Computed values

According to DFT-PBEsol, Pb2SrTe3 (Immm, no. 71) has a direction-averaged hole mass mh (harmonic mean) of 0.171 m_0, a G_Hill of 22.44 GPa, a Hill Young's modulus EH of 57.03 GPa, an isotropic Poisson ratio (VRH) of 0.271 and a polycrystalline longitudinal sound velocity of 3.171 km s⁻¹.

At the DFT-HSE06 level, AgSi2Sb2As (Cc, no. 9) shows a calculated band gap of 0.00 eV.

According to DFT-HSE06, Rh6CrY (P4/mmm, no. 123) has an atomic volume of 14.4 Å³/atom.

At the BEEF-vdW level, PbAlAgTe4 (I-4, no. 82) shows an atomic volume of 36.5 Å³/atom.

At the PET-OMat-S (machine-learned potential) level, Pb4TiZr4Sc (P4/m, no. 83) shows an atomic volume of 23.8 Å³/atom.

According to DFT (LDA), CdHg3Te4 (I-42m) has a formation energy per atom of -0.21 eV/atom.

At the DFT-r2SCAN level, TaPb2ScO6 (P4/mmm, no. 123) shows an atomic volume of 13.5 Å³/atom.

According to DFT-PBEsol, AgCaSb (Pnma, no. 62) (under biaxial strain of +1.5% in the (001) plane) has a reflectance (589 nm) of 48.55 %, a RI at 589 nm of 4.590, an optical constant k at λ = 589 nm of 2.106, a RI at 193 nm of 1.239 and an optical constant k at λ = 193 nm of 1.774.

At the DFT-PBEsol level, Ag2LiSbSe4 (P-42m, no. 111) (remark: doubtful) shows an orientationally averaged electronic relative permittivity εr,∞ of 4.657 and a static refractive index n(0) averaged over directions of 2.158.

At the DFT-r2SCAN level, Cu8Ag (C2/m, no. 12) shows an atomic volume of 12.1 Å³/atom.

According to DFT-PBEsol, Sn2GeSi5 (Cmm2) has an atomic volume of 23.6 Å³/atom.

According to PET-OMat-S (machine-learned potential), Ga3Co4Mg (R-3m, no. 166) has a lowest Γ-point phonon frequency excluding acoustic modes (imaginary reported as negative) of 125.2 cm-1.

According to DFT-r2SCAN, IrRh4La2As3 (P-4m2, no. 115) has a formation energy per atom of -0.86 eV/atom.

At the PBEsol+D3(BJ) level, Al2SeSCl2 (Pm) shows a lowest Γ-point phonon frequency excluding acoustic modes (imaginary reported as negative) of 65.23 cm-1, an onset energy of strong light absorption (abs. coeff. 10/μm) of 4.216 eV, a reflectance (589 nm) of 15.37 %, a RI at 589 nm of 2.290, an optical constant k at λ = 589 nm of 0.000 and a RI at 193 nm of 2.032.

According to MACE-MPA-0 (machine-learned potential), SnLaSbO6 (P-31m, no. 162) has a polycrystalline shear wave velocity of 2.755 km s⁻¹ and a Debye temperature from elastic constants of 372.9 K.

At the r²SCAN+rVV10 level, PdS6Br2 (P-1, no. 2) (+0.5% axial strain in the [001] direction) shows an a-axis length of 4.252 angstrom, a length of lattice vector b of 7.246 angstrom, a lattice parameter c of 7.738 angstrom, a D_calc of 3.582 g/cc, a mean distance to the closest neighbouring atom of 2.177 angstrom and a shortest S–neighbor distance in the first coordination shell of 2.041 angstrom.

According to rev-vdW-DF2+SOC, Ir3MnO8 (R-3m, no. 166) has a density of states N(E) averaged over approximately EF ± 0.4 eV of 0.583 states/eV per atom, a max. atomic spin moment ms of 2.818 Bohr magnetons and a maximum absolute local orbital moment of 0.052 Bohr magnetons.

According to TM, Cu8PtMn2 (C2/m, no. 12) (remark: not the ground state) has a calculated band gap of 0.00 eV.

Experimentally, C2H8FN4O4P (Cc) has a volume of 9.40 Å³/atom (120 K, diffraction). According to r²SCAN+D3(BJ)-ATM, C2H8FN4O4P (Cc) has an atomic volume of 9.2 Å³/atom.

At the SevenNet-0 (machine-learned potential) level, In3Pt2Y3 (P-62m, no. 189) shows a formation energy per atom of -0.93 eV/atom.

According to DFT-r2SCAN, Sc4SiS4 (Cc) has an average distance from the Sc site to its first coordination shell of 2.828 angstrom.

According to DFT-HSE06, Zr3S (P6_322, no. 182) has a calculated band gap of 0.00 eV.

At the DFT-HSE06 level, Zn2Hg4CdBeTe8 (Cm, no. 8) (P = 4 GPa) shows a calculated band gap of 0.98 eV.

According to DFT-r2SCAN, Ti2Co3Zn (R-3m) has a lowest Γ-point phonon frequency excluding acoustic modes (imaginary reported as negative) of -67.55 cm-1.